Q: What does DFT-HSE06 give for Rb8AuMo8Sb7O48 in C2?
A: The theoretical E_g^SOC is 2.90 eV.

Q: What does r2SCAN+rVV10 give for CsIn2Al2Sb3Te2 in P-4m2?
A: The modulus of elasticity in shear is 20 GPa and the Young modulus is 50 GPa.

Task: estimate the DFT-r2SCAN result for Magnéli phase V5O9.
Answer: K_0 213 GPa

Task: estimate the HSEsol result for CaTh3CN3 in Pm-3m.
Answer: net magnetization 0.00 μB per atom

Task: estimate the DFT-r2SCAN result for MgScCrS4 (magnesium scandium chromium sulfide) in Imma.
Answer: net magnetization 0.00 μB per atom

Q: What does DFT-r2SCAN give for NiPd7 in Fm-3m?
A: The cell volume per atom is 14.5 Å^3/atom.

Task: estimate the a fit to the RPA's screening (on r2SCAN's bands) result for AgScInO3(OH) in P21/m.
Answer: range-separation parameter 1.37 Å⁻¹

Task: estimate the DFT-r2SCAN result for Sc3O4F in Cmc21.
Answer: cell volume per atom 13.4 Å^3/atom

Task: estimate the DFT-r2SCAN result for a neutral N vacancy (VN) in B11C12N9 in Fmm2 (nitrogen-rich environment).
Answer: E_form 6.37 eV

Q: What does r2SCAN+rVV10 give for the (010) facet of AlSeI in Pnma?
A: The ionisation energy is 5.85 eV.

Task: estimate the DFT-r2SCAN result for VMo in Pm-3m.
Answer: decomposition energy (negative if stable) -1 meV/atom and density of states at the Fermi energy 0.61 per eV per atom

Q: What does DFT-r2SCAN give for CaAu2ZrO4 (calcium gold zirconium oxide) in P2/c?
A: The ρ is 7.88 g/cm3 and the atomization energy per atom is 5.48 eV atom⁻¹.

Q: What does r2SCAN+rVV10 give for zinc tin phosphide in R3m?
A: The ρ is 4.56 g/cm3, the decomposition energy (negative if stable) is 57 meV/atom and the atomization energy per atom is 3.27 eV atom⁻¹.
Experiment gives ZnSnP2 (chalcopyrite, I-42d) a density of 4.52 g/cm³ (298 K, X-ray).

Q: What does r2SCAN+rVV10 give for Ge9Se2 in P-3m1?
A: The modulus of elasticity in shear is 41 GPa and the Young modulus is 102 GPa.

Task: estimate the DFT-r2SCAN result for Mg3AsN in I4/mcm.
Answer: ρ 3.63 g/cm3, decomposition energy (negative if stable) -35 meV/atom and atomization energy per atom 3.46 eV atom⁻¹

Q: What does DFT-r2SCAN give for the (100) surface of Mg13InTe7Se7 in P1 (remark: may be polar)?
A: The E_surf is 0.55 J/m².

Task: estimate the DFT-r2SCAN result for the (20-2-1) facet of Ni-Pt-Cu compound Ni3Pt8Cu in P-3m1 (slab: large).
Answer: F adsorption energy (r2SCAN) 0.13 eV

Q: What does DFT-r2SCAN give for W2N3 in Cm?
A: The elongation of the equilibrium crystal shape is 1.03, the Wulff shape flatness is 1.17, the Wulff area fraction of the main facet family is 22 %, the Wulff-averaged surface energy is 2.48 J/m², the formation energy of a 5-nanometer particle is -0.349 eV atom⁻¹ and the Wulff crystal sphericity is 0.95.

Task: estimate the DFT-r2SCAN result for NiZnAs (nickel zinc arsenide) in P-43m.
Answer: E_f -0.25 eV atom⁻¹

Task: estimate the DFT-r2SCAN result for the (110) surface of NaLaTa2O7 in P4122.
Answer: E_surf 1.15 J/m²

Q: What does DFT-r2SCAN give for RbMo2O4 (rubidium molybdenum oxide) in P21/m?
A: The modulus of elasticity in shear is 41 GPa and the Young modulus is 107 GPa.

Q: What does DFT-r2SCAN give for Sc2VO4(PO4) in I-4m2?
A: The theoretical electronic band gap is 3.22 eV.
Experiment gives ScV0.5P0.5O4 (alloy, I41/amd) a band gap of 3.46 eV (295 K, diffuse reflectance).

Task: estimate the r2SCAN+rVV10 result for LuY3S6 in P21/m.
Answer: modulus of elasticity in shear 44 GPa and Young modulus 112 GPa

Q: What does DFT-r2SCAN give for Sr5GdMg6O11N in P-1?
A: The K_0 is 112 GPa.

Task: estimate the DFT-r2SCAN result for SrPr2Lu2O7 (strontium praseodymium lutetium oxide) in P21.
Answer: effective hole mass m_h* along the direction of largest mass 42.45 m0, energy separation between the highest and second-highest valence bands at the VBM k-point 0.05 eV, minimum splitting between the top two valence bands near the VBM 0.01 eV and splitting between the spin-up and spin-down valence band maxima 0.00 eV

Task: estimate the DFT-r2SCAN result for NbV2Re6N6 (niobium vanadium rhenium nitride) in P63/mmc.
Answer: K_0 391 GPa

Task: estimate the DD-r2SCANH with spin-orbit coupling result for AgCu2TaTe4 (silver copper tantalum telluride) in P-42m.
Answer: energy by which the lowest direct gap exceeds the band gap with the DD-r2SCANH functional 0.62 eV

Task: estimate the DFT-r2SCAN result for LiTiTa3N5 in C2.
Answer: E_f -1.46 eV atom⁻¹

Task: estimate the r2SCAN+rVV10 result for a neutral Th vacancy in Ca2ThBrF5 in R-3m.
Answer: vacancy-induced change in total magnetic moment 0.00 Bohr magnetons

Q: What does DFT-r2SCAN give for the (100) facet of CuGe (copper germanide) in P213 (remark: perhaps lowered by a distortion)?
A: The E_surf is 0.20 J/m².

Task: estimate the DFT-r2SCAN result for the (110) facet of pentavanadium octasulfide in C2/m (remark: on (110), O next to V, H to S).
Answer: DFT-r2SCAN energy of side-by-side H2O dissociation products -0.22 eV

Q: What does DFT-r2SCAN give for Ho3CuGeS7 in P63?
A: The ρ is 5.86 g/cm3 and the decomposition energy (negative if stable) is -6 meV/atom.